PBE run on EuBaHfTiO6 (F-43m), -3% biaxial strain in the (001) plane finished: largest single-site spin moment (m_max) = 6.566 Bohr magnetons, strain energy Es = 29.91 meV atom⁻¹, average in-plane stress (tensile positive) = -12.33 GPa
PBE+U run on NaFeS2O8 (P-3m1) finished: largest single-site spin moment (m_max) = 4.360 Bohr magnetons
PBE run on Li8MnAg4 (Fmm2) finished: largest single-site spin moment (m_max) = 3.820 Bohr magnetons
HSE03 run on Bi2RuFeO6 (C2/m), at 3 GPa finished: largest single-site spin moment (m_max) = 4.178 Bohr magnetons
PBE run on CoPd3Bi4 (Cmc2_1) finished: largest single-site spin moment (m_max) = 0.980 Bohr magnetons
PBE+U run on BeEu3Pd8 (P6_3/mmc) finished: largest single-site spin moment (m_max) = 6.740 Bohr magnetons
LDA run on CaMnTe2 (C2/m) finished: largest single-site spin moment (m_max) = 4.644 Bohr magnetons
r²SCAN run on MgYCr3O8 (Cm) finished: largest single-site spin moment (m_max) = 2.810 Bohr magnetons
PBE run on CrNbO4 (Cmcm), on the lattice of CrVO4 finished: largest single-site spin moment (m_max) = 2.748 Bohr magnetons
PBEsol+U run on KCrS2 (R-3m), -3.6% biaxial strain in the (0001) plane finished: largest single-site spin moment (m_max) = 3.044 Bohr magnetons [experimental value: unstrained KCrS2 (R-3m): ordered moment = 3.04 μB (for Cr, by neutron scattering)]
PBEsol run on CdFe2O4 (I4_1/amd) finished: largest single-site spin moment (m_max) = 3.652 Bohr magnetons
PBE run on LiCo2Sn6 (P4/mbm) finished: largest single-site spin moment (m_max) = 0.000 Bohr magnetons
HSE06 run on RuCo3N (C2) finished: largest single-site spin moment (m_max) = 2.084 Bohr magnetons
PBE+U run on Na2CrOF4 (Cmcm) finished: largest single-site spin moment (m_max) = 2.440 Bohr magnetons
WC run on BaNi2PAs (P4mm), spins ferromagnetic finished: largest single-site spin moment (m_max) = 0.224 Bohr magnetons
PBE+U run on Ba5Fe2RuO10 (I4/mmm) finished: largest single-site spin moment (m_max) = 4.130 Bohr magnetons